Simulation summary

Calculations on a freestanding sheet of orthorhombic S3 Ti1 (Cmcm, no. 63) (3 layers) with revTPSS yield a theoretical band gap of 0.19 eV. When bulk S3 Ti1 (P21/m) is measured, the optical gap is 1.0 eV (rounded literature value).

Calculations on tetragonal K1 P2 Rh2 (I4/mmm, no. 139) with DFT (PBEsol) yield a volume of 19.4 Å³/atom. Experimentally, K1 P2 Rh2 (I4/mmm) has a volume of 19.59 Å³/atom (diffraction).